DFT results

compound; space group; case; lab value; functional; remark; result
Sr5Ru3H16; R3m; -; -; r2SCAN; -; bulk modulus K 53 GPa
YCo4B; P6/mmm; (10-11) facet; -; r2SCAN; -; E_vac − EF 3.77 eV
paramontroseite VO2; -; -; -; r2SCAN; -; "elastic shear modulus 60 GPa; modulus of elasticity 148 GPa"
Ruddlesden-Popper Ba2ZrO4; I4/mmm; -; -; HSE06; -; calculated band gap 4.61 eV
CeCmO4; R-3m; -; -; r2SCAN; -; E_f -3.36 eV/atom
Be2PoTe; Pna21; -; -; r2SCAN; -; magnetic moment 0.00 Bohr magnetons per atom
BiAuSe2; P2/m; -; -; r2SCAN+rVV10; -; V/N 26.1 Å³/atom
TlCu6Pd25S14; Pm; -; -; r2SCAN; -; V/N 15.7 Å³/atom
Rh2O3; Pbcn; -; -; r2SCAN; -; magnetic moment 0.00 Bohr magnetons per atom
Ba2Sc2(B2O5)(BO3)2; P-1; -; -; a search for other structures (r2SCAN, from learned potentials' guesses); -; energy of the lowest-lying other polymorph found by crystal structure prediction with respect to the given structure 42 meV per atom
Gd8Y4Al17Si3O45N3; P1; -; -; r2SCAN; the magnetic order is undecided; "site magnetic moment (max.) 6.87 μ_B; net magnetization 0.00 T; energy change from FM to the most stable non-FM ordering -1 meV per magnetic atom"
Na3Be2ZnP3; Cmcm; (101) facet; -; r2SCAN; -; γ_surf 0.76 J m⁻²
Mg2Cd2OF6; Fd-3m; -; -; r2SCAN+rVV10; -; magnetic moment 0.00 Bohr magnetons per atom
Al2WO6; Pbcn; (021) surface; -; r2SCAN; -; γ_surf 1.26 J m⁻²
Ba3Ge2Se2; P2/c; -; -; r2SCAN; -; bulk modulus K 30 GPa
Pa2CuAu3; Fmmm; -; -; r2SCAN; -; "elastic shear modulus 61 GPa; modulus of elasticity 158 GPa"
MgTiVO4; P4122; (001) facet; -; r2SCAN; on (001), N next to V, H to Mg; "Ea(NH3* dissociation, r2SCAN) 1.15 eV; r2SCAN transition-state energy for NH3 dissociation -0.1 eV"
PbGaF7; P21; -; -; HSE06; -; calculated Eg^dir 3.57 eV
MoGaAl; Cmcm; (111) facet; -; r2SCAN; -; γ_surf 2.16 J m⁻²
SrLaAlTiO6; P4mm; -; -; HSE06; -; calculated band gap 3.36 eV
Fe12Sb2O21; P2/c; (100) facet; -; r2SCAN+U; -; γ_surf 0.05 J m⁻²
L21 Pd2MnSb; -; -; volume = 16.48 Å³/atom (diffraction); r2SCAN; -; V/N 16.7 Å³/atom
Ba35GdGe15AsO4; Pm; -; -; HSE06; -; calculated band gap 0.00 eV
Na9Ir8O24; R-3; -; -; r2SCAN; -; E_f -1.20 eV/atom